Simulation summary

In the lab, As2MgSi (I-42d) shows a = 5.908, c = 10.6 Å. At the GGA-PBEsol level, chalcopyrite As<sub>2</sub>MgSi shows a unit-cell edge length a of 5.938 Å, a lattice parameter c of 10.61 Å, a mass density of 3.590 g/cm^3 and a mean nearest-neighbor separation of 2.425 Å.
According to GGA-PBEsol, NbO<sub>4</sub>Ti in #31 (+2.4% biaxial strain parallel to (100)) has a unit-cell edge length a of 2.898 Å, a cell parameter along the b axis of 9.696 Å, a lattice parameter c of 4.850 Å, a mass density of 4.990 g/cm^3, a mean nearest-neighbor separation of 1.989 Å and a shortest O nearest-neighbour distance of 1.920 Å.
According to GGA-PBEsol, TiNbSi4 in F222 has a unit-cell edge length a of 4.782 Å, a cell parameter along the b axis of 8.254 Å, a lattice parameter c of 8.571 Å, a mass density of 4.970 g/cm^3 and a mean nearest-neighbor separation of 2.533 Å.
According to GGA-PBEsol, Br<sub>8</sub>CdLi<sub>3</sub>Na<sub>3</sub> in #12 (-1.5% biaxial strain parallel to (100)) has a unit-cell edge length a of 11.37 Å, a cell parameter along the b axis of 11.22 Å, a lattice parameter c of 7.855 Å, a mass density of 3.850 g/cm^3, a mean nearest-neighbor separation of 2.771 Å and a shortest Li nearest-neighbour distance of 2.727 Å.
According to GGA-PBE, PSbScV in #186 (at p = 10 GPa) has a unit-cell edge length a of 3.528 Å, a lattice parameter c of 12.78 Å, a mass density of 5.995 g/cm^3, a mean nearest-neighbor separation of 2.461 Å, a shortest P nearest-neighbour distance of 2.328 Å and a distance from phosphorus to the furthest atom in its first coordination sphere of 2.491 Å.
At the PBE+D3(BJ) level, MoS<sub>8</sub>Ta<sub>4</sub> in #164 shows a unit-cell edge length a of 3.280 Å, a lattice parameter c of 24.01 Å, a mass density of 7.992 g/cm^3, a mean nearest-neighbor separation of 2.463 Å, a shortest Ta nearest-neighbour distance of 2.457 Å and a distance from tantalum to the furthest atom in its first coordination sphere of 2.475 Å.
At the GGA-PBE level, Co<sub>3</sub>RuSi<sub>4</sub> in #146 (+1.5% biaxial strain parallel to (0001)) shows a unit-cell edge length a of 6.478 Å, a lattice parameter c of 7.779 Å, a mass density of 6.876 g/cm^3, a mean nearest-neighbor separation of 2.326 Å, a shortest Ru nearest-neighbour distance of 2.365 Å and a distance from ruthenium to the furthest atom in its first coordination sphere of 2.834 Å.
According to GGA-PBE, ordered Hf<sub>0.5</sub>Zr<sub>0.5</sub>GeO<sub>4</sub> in #82 (-2.25% biaxial strain parallel to (001)) has a unit-cell edge length a of 4.801 Å, a lattice parameter c of 10.87 Å, a mass density of 7.198 g/cm^3, a mean nearest-neighbor separation of 1.841 Å, a shortest O nearest-neighbour distance of 1.787 Å and a distance from oxygen to the furthest atom in its first coordination sphere of 1.789 Å.
As measured, unstrained Mo2S3 (P21/m) has a density of 5.91 g/cm³ (288 K). At the GGA-PBE level, Mo<sub>2</sub>S<sub>3</sub> in #11 (-1.2% biaxial strain parallel to (100)) shows a unit-cell edge length a of 6.194 Å, a cell parameter along the b axis of 3.168 Å, a lattice parameter c of 8.566 Å, a mass density of 5.829 g/cm^3, a mean nearest-neighbor separation of 2.390 Å and a shortest Mo nearest-neighbour distance of 2.335 Å.
In experiments on Al2Ti (Cmmm), a = 3.959, b = 12.094, c = 4.032 Å (diffraction, on the paper's own axes). In experiments on unstrained Al2Ti (I41/amd), the density is 3.512 g/cm³ (X-ray density). At the GGA-PBE level, Al<sub>2</sub>Ti in #65 (ε_[100] = -2.4%, uniaxial) shows a unit-cell edge length a of 3.839 Å, a cell parameter along the b axis of 12.21 Å, a lattice parameter c of 4.038 Å, a mass density of 3.572 g/cm^3, a mean nearest-neighbor separation of 2.717 Å and a shortest Ti nearest-neighbour distance of 2.709 Å.
When TiO2 (C2/m) is measured, a = 12.179, b = 3.741, c = 6.525 Å (powder, diffraction, on the paper's own axes). When unstrained TiO2 (TiO2(B), monoclinic, C2/m) is measured, the density is 3.73 g/cm³. At the r²SCAN level, O<sub>2</sub>Ti(B) (ε_[010] = -2%, uniaxial) shows a unit-cell edge length a of 12.32 Å, a cell parameter along the b axis of 3.669 Å, a lattice parameter c of 6.594 Å, a mass density of 3.727 g/cm^3, a mean nearest-neighbor separation of 1.848 Å and a shortest Ti nearest-neighbour distance of 1.770 Å.
When GaLi2Pt (F-43m) is measured, a = 6.069 Å (diffraction). At the GGA-PBEsol level, GaLi<sub>2</sub>Pt in #216 shows a unit-cell edge length a of 6.021 Å, a mass density of 8.482 g/cm^3 and a mean nearest-neighbor separation of 2.607 Å.
At the GGA-PBE level, CNTi<sub>2</sub> in #123 shows a unit-cell edge length a of 3.031 Å, a lattice parameter c of 4.288 Å, a mass density of 5.132 g/cm^3 and a mean nearest-neighbor separation of 2.143 Å.
At the GGA-PBEsol level, ordered Na<sub>0.5</sub>Li<sub>0.5</sub>GaTe<sub>2</sub> in #82 shows a unit-cell edge length a of 6.739 Å, a lattice parameter c of 11.15 Å, a mass density of 4.459 g/cm^3 and a mean nearest-neighbor separation of 2.691 Å.
According to rev-vdW-DF2, CdO<sub>4</sub>Sn<sub>3</sub> in #99 has a unit-cell edge length a of 3.920 Å, a lattice parameter c of 9.392 Å, a mass density of 6.128 g/cm^3 and a mean nearest-neighbor separation of 2.230 Å.
At the GGA-PBEsol level, Co<sub>2</sub>CuO<sub>4</sub> in #160 (ε_[0001] = +2%, uniaxial) shows a unit-cell edge length a of 5.608 Å, a lattice parameter c of 14.39 Å, a mass density of 6.238 g/cm^3, a mean nearest-neighbor separation of 1.891 Å, a shortest Cu nearest-neighbour distance of 1.930 Å and a distance from copper to the furthest atom in its first coordination sphere of 2.011 Å.